Calculated properties

[HSE06 hybrid DFT] monoclinic CsRbAg6Te4 (#12): formation energy per atom = -0.48 eV per atom
[r2SCAN meta-GGA] (100) tetragonal Sr2Ag2NiO2Se2 surface (#139), slab thickness = 4.0 Å: net spin moment = 0.18 μB per atom
[HSE06 hybrid DFT] tetragonal BPSe4 (#82): calculated E_g (direct) = 2.614 eV
[PET-MAD-S 1.6 (machine-learned potential)] orthorhombic Sc3ZnS (#63): volume per atom = 20.3 A^3/atom
[DFT-LDA] (110) tetragonal Ti2WNi surface (#123), slab thickness = 4.4 Å: E_vac − E_F = 4.15 eV
[rVV10] (110) tetragonal CaC4O4 surface (#141), slab thickness = 9.7 Å: electron affinity (EA) = 3.54 eV
[HSE06 hybrid DFT] trigonal Hf2TiC3 (#164), boron substituting for carbon (B_C) (site 3 of 4), 1-in-24 replacement: substitutional energy = 1.58 eV
[AK13] hexagonal CdO (#186), neutral oxygen monovacancy (V_O) (site 2 of 2), calculated in a cell of 32 atoms: calculated maximum gap around the Fermi energy = 1.188 eV, calculated highest occupied to lowest unoccupied eigenvalue gap = 1.188 eV [experiment: undoped CdO (Fm-3m): optical gap = 2.5 eV]
[HSE06 hybrid DFT] rhombohedral LaAlO3 (R-3c), Nb substituting for La, 1 in 8 (remark: doubtful: it includes the strain energy of another functional's geometry): substitutional energy = 6.15 eV
[HSE06 hybrid DFT] (010) monoclinic PbHfO3 surface (#11), slab thickness = 10.3 Å: calculated energy band gap = 3.74 eV [experiment: bulk PbHfO3 (perovskite, Pbam): band gap = 3.4 eV (optical measurement)]
[DFT (PBEsol)] tetragonal Nb2Mo (#139): volume per atom = 16.7 A^3/atom
[DFT (PBEsol)] Bi2Te3, neutral Bi vacancy (6-fold site) in a sheet, 30-atom cell (remark: doubtful): E_vac − E_F = 4.10 eV
[r2SCAN meta-GGA] (010) monoclinic PtNi2Cu3 surface (#8), slab thickness = 5.2 Å: DOS within ~0.2 eV of E_F = 0.642 states/eV per atom, near-E_F spin polarization = -46.78 %, maximum local spin moment = 0.994 Bohr magnetons
[HSE06 hybrid DFT] Sc3Se (Cmcm): volume per atom = 21.3 A^3/atom
[DFT (PBEsol)] rhombohedral BaSrLa2CoTe2O12 (#146) (remark: doubtful: the gap is so narrow that the bands may be inverted): electron band mass = 5.22 m_e
[DFT (PBEsol)] (100) orthorhombic Gd2Te3 surface (#62), slab thickness = 17.9 Å: net spin moment = 2.80 μB per atom